First-principles data

crystal	symmetry	case	method	remark	result	expt.
bismuth triselenide (Bi2Se3)	C2/m	-	SevenNet-l3i5+D3(BJ) (machine-learned potential)	-	polycrystalline shear modulus in the Voigt-Reuss-Hill approximation 15.49 GPa; modulus of elasticity (Hill average) 39.99 GPa; C11 69.45 GPa; C12 27.79 GPa; C13 23.31 GPa; C33 29.93 GPa	Bi2Se3 (rhombohedral, R-3m): Young's modulus = 58.6 GPa (298 K, 360 nm polycrystalline (001)-oriented film on sapphire, nanoindentation)
Mg2SnSiN4	I-4	-	PBEsol	-	a-axis length 4.713 Å; c lattice constant 8.795 Å; calculated density 4.275 g/cc; mean nearest-neighbor separation 1.885 Å; minimum atomic pair distance r_min 1.765 Å	-
Zr3CN2	P-3m1	neutral Zr vacancy (site 3 of 3), 36-atom cell	AM05	-	density of states within about 0.4 eV of the Fermi energy 0.244 states/eV per atom	-
HfSnSe4	P2/m	-	PBE+D3(BJ)	-	density of states within about 0.4 eV of the Fermi energy 0.225 states/eV per atom; polycrystalline shear modulus in the Voigt-Reuss-Hill approximation 17.85 GPa; modulus of elasticity (Hill average) 45.81 GPa; energy relative to the composition-weighted average of SnSe2 and HfSe2 in their P-3m1 forms 55.27 meV per atom	-
β-caesium chloride (110)	-	14.6 Å thin film	PBE	doubtful: it includes the strain energy of another functional's geometry	E_surf 0.2 J/m^2	-
Li4AlGa3O8	P1	-	SevenNet-l3i5 (machine-learned potential)	-	speed of sound (shear waves, polycrystal) 3.567 km/s; Debye temperature from elastic constants 530.7 K	-
delta-gallium monoselenide	-	nanosheet, number of layers: 1	LDA	-	ionization energy 5.8 eV	GaSe (P-6m2): ionisation energy = 5.4 eV (ultraviolet photoemission in ultrahigh vacuum)
wilkmanite (trinickel tetraselenide)	-	(001) surface, 15.8 Å thin film	PW91	-	E_surf 1.0 J/m^2	-
InSb3Te6	Cm	V_Sb (q = 0) (site 3 of 3), 30-atom supercell	PBE+D3(BJ)	doubtful	density of states within about 0.4 eV of the Fermi energy 0.438 states/eV per atom	-
InGaAlAs3 (010)	Imm2	4.1 Å thin film	PBE0@PBE	-	calculated direct band gap 2.817 eV	-
ZrLi (100)	P4/nmm	4.5 Å thin film	PBEsol	-	E_surf 1.3 J/m^2	-
GeSi4	Cm	Ge_i (q = 0), Si-rich limit, 30-atom supercell	MACE-MPA-0 (machine-learned potential)	-	formation energy 3.4 eV	-